Task: estimate the HSE06 result for orthorhombic InTl$_{2}$Br$_{3}$ in Cmcm.
Answer: computed E$_{g}$ 2.19 eV

Task: estimate the r2SCAN+U result for NaMnB2O5 in C2/c.
Answer: average volume per atom 10.5 A^3/atom

Task: estimate the r2SCAN result for cubic Cd$_{2}$EuBa in Fm$\bar{3}$m.
Answer: theoretical density 6.26 g/cc, cohesive energy 1.92 eV/atom and electronic DOS g(E$_{F}$) 0.675 per eV per atom

Task: estimate the PBE result for Ti3SnV2S4 in P-6m2.
Answer: theoretical density 5.33 g/cc, signed distance to the hull of all other phases (positive above) 80 meV/atom, cohesive energy 5.23 eV/atom and electronic DOS g(E$_{F}$) 0.36 per eV per atom

Q: What does r2SCAN+rVV10 give for tetragonal Zn$_{3}$Ba$_{2}$As$_{2}$O$_{2}$ in I4/mmm?
A: The theoretical density is 6.37 g/cc, the signed distance to the hull of all other phases (positive above) is -5 meV/atom and the cohesive energy is 3.87 eV/atom.

Task: estimate the PBE result for hexagonal ScLiGe in P$\bar{6}$2m.
Answer: ΔH$_{f}$ -0.68 eV/atom

Q: What does PBEsol give for beta-zirconium monosilicide in Cmcm (compare: elements)?
A: The V$_{0}$ (PBEsol) is 17.24 A^3/atom and the E$_{f}$ (PBEsol) is -1.028 eV/atom.
Experimentally, it has a volume of 17.49 Å³/atom (diffraction). Experimentally, ZrSi (phase not stated) has a formation enthalpy of -35.4 kcal/mol (298 K).

Task: estimate the r2SCAN result for CaIn in Pm-3m.
Answer: net spin moment 0.00 μB/atom